First-principles data

We ran rSCAN on ordered Si₀.₅Ge₀.₅ in R3m (remark: doubtful: it includes the strain energy of another functional's geometry) and found that its ΔH_f is 0.02 eV per atom.

We ran PET-MAD-S 1.6 (machine-learned potential) on SnGeSi₁₂ in R3m ((0001)-plane biaxial strain: -1.5%) and found that its strain energy is 5.479 meV atom⁻¹ and its direction-averaged in-plane stress σ_ip (positive for tension) is -2.848 GPa.

When Ga₂Se₂Te in R3m is calculated with PBE+D3(BJ), the V/N is 22.9 Å³/atom. Experiment gives Ga2Se2Te (I41md) a volume of 28.26 Å³/atom (diffraction).

When ZrSSe in P3̄m1 is calculated with r2SCAN+D3(BJ), the K_0 is 36 GPa.